Computed values

Crystal & Symmetry & Case & Functional & Remark & Result & experiment \\
\hline
cubic ZnS & - & (110) slab, 11.4 Å film & HSE06@PBE & - & calculated Eg (direct) 3.592 eV & bulk ZnS (β, F-43m): band gap = 3.54 eV (300 K) \\
bcc K & - & (111) slab, 21.4 Å film & RPBE & - & vacuum work function 1.99 eV & K (Im-3m): work function = 2.26 eV \\
MgMnS₂ & Cm, No. 8 & (010) slab, 3.6 Å film & HSE06 & not the ground state & magnetization M 1.25 Bohr magnetons per atom & - \\
BiSb₅Te₉ & Cm, No. 8 & sheet, 1 layer & PBE+D3(BJ) & - & directionally averaged hole effective mass (harmonic mean) 0.473 m0 & - \\
TaSiC₂ & P3m1, No. 156 & tantalum-site indium (site 2 of 4), 25% In & r²SCAN & - & DOS within ~0.4 eV of EF 0.231 states/eV per atom & - \\
covellite CuS & P63/mmc & - & PBEsol & - & DOS within ~0.4 eV of EF 0.301 states/eV per atom & - \\
PdPt₅Ge₃ & Amm2, No. 38 & (010) slab, 11.6 Å film & PBEsol & - & E_surf 1.58 J m-2 & - \\
Hf₂PtCu & P4/mmm, No. 123 & (110) slab, 4.7 Å film & PBE & - & calculated energy band gap 0.00 eV & - \\
Al₃B₂P₂As₃ & R3m, No. 160 & (11-20) slab, 7.5 Å film & PBE & - & electron affinity 4.41 eV & - \\
Sr2PtAgAs2 & P-6m2 & neutral Ag-on-As antisite (next to 3 Ag), 24-atom cell & PBEsol & doubtful: the average over energy may be far from the value at the Fermi level itself, and can even change the other way & DOS within ~0.4 eV of EF 0.289 states/eV per atom & - \\
AlN & - & under +1% of biaxial strain in the (0001) plane & r2SCAN+D3(BJ) & - & calculated maximum bandgap in the neighbourhood of the Fermi energy 4.654 eV; calculated highest occupied to lowest unoccupied eigenvalue gap 4.654 eV & unstrained AlN (P63mc): band gap = 6.1 eV (direct) \\
Y₂O₃ & P-42₁c, No. 114 & - & HSE06@PBE & - & calculated energy band gap 4.98 eV & Y2O3 (Ia-3): band gap = 5.7 eV \\
2H-WSSe & - & sheet, 3 layers & r2SCAN+rVV10 & - & me* 0.59 m0 & - \\
Sb₄Se₃Te₃ & Pm, No. 6 & - & GLLB-SC & - & calculated energy band gap 0.39 eV & Sb2Se1.5Te1.5 (alloy): optical gap = 0.09 eV (optical properties) \\
paraelectric SbSI & - & - & mBJ & - & calculated maximum bandgap in the neighbourhood of the Fermi energy 2.095 eV; calculated highest occupied to lowest unoccupied eigenvalue gap 2.095 eV & band gap = 1.89 eV (paraelectric orthorhombic Pnma, single crystal, 300 K, optical absorption spectroscopy) \\
InTe & C2/m, No. 12 & (010) slab, 4.5 Å film & HSEsol & - & ionization potential 5.50 eV & - \\
SrCd₂Sb₂ & P-3m1, No. 164 & (11-20) slab, 9.4 Å film & PBEsol & - & E_surf 0.53 J m-2 & - \\
NbWS₃Te & Pmm2, No. 25 & - & vdW-DF-cx & - & DOS within ~0.4 eV of EF 0.464 states/eV per atom & - \\
ZnBi & Pbca, No. 61 & (001) slab, 4.1 Å film & r²SCAN & doubtful: it includes the strain energy of another functional's geometry & E_surf 0.29 J m-2 & - \\
CsLuS₂ & R-3m, No. 166 & (11-20) slab, 4.0 Å film & r²SCAN & - & nearest-neighbor distance averaged over all atoms 2.820 angstrom; z_max − z_min of the slab's atomic positions 2.867 angstrom; shortest interatomic distance d_min 2.553 angstrom & - \\
BN & P-6m2, No. 187 & sheet, 3 layers & PBE & - & ionization potential 5.77 eV & - \\
AgInSSe & R3m, No. 160 & (11-20) slab, 7.7 Å film & PBEsol & - & nearest-neighbor distance averaged over all atoms 2.493 angstrom; z_max − z_min of the slab's atomic positions 7.050 angstrom; shortest interatomic distance d_min 2.378 angstrom & - \\
SiGe5N8 & Pm & - & HSE06 & - & calculated energy band gap 4.04 eV & - \\
Sn2GeSi & P-4m2 & neutral Si-on-Ge antisite, under +0.5% of biaxial strain in the (001) plane, 32-atom cell, from the pure elements & PBEsol & - & defect formation energy 0.22 eV & - \\
TaMoCN & P3m1, No. 156 & (11-20) slab, 5.8 Å film & PBEsol & - & E_surf 2.80 J m-2 & - \\
Ir2Pd & I4/mmm & (100) surface, 6.9 Å film & PBEsol & - & DOS within ~0.2 eV of EF 1.817 states/eV per atom & - \\
zinc-blende SiGe & - & - & r²SCAN & - & cell length a 5.543 angstrom & - \\
In₅P₄As & Imm2, No. 44 & (100) slab, 8.5 Å film & PBE & - & E_surf 0.54 J m-2 & - \\
cubic SbNa₃ & Fm-3m, No. 225 & (110) slab, 5.3 Å film & r²SCAN & - & nearest-neighbor distance averaged over all atoms 3.059 angstrom; z_max − z_min of the slab's atomic positions 3.053 angstrom; shortest interatomic distance d_min 3.025 angstrom & - \\
In₃Al₃SbP₃As₂ & Cm, No. 8 & - & MACE-MPA-0+D3(BJ) (machine-learned potential) & - & enthalpy of formation -0.27 eV/atom & - \\
MoRu & P-6m2, No. 187 & (11-20) slab, 5.5 Å film & PBE & - & E_surf 2.64 J m-2 & - \\
3R-MoS₂ & R3m, No. 160 & sheet, 3 layers & LDA & doubtful & ionization potential 5.25 eV & MoS2 (2H monolayer, P63/mmc): ionisation energy = 6.02 eV (monolayer, UPS) \\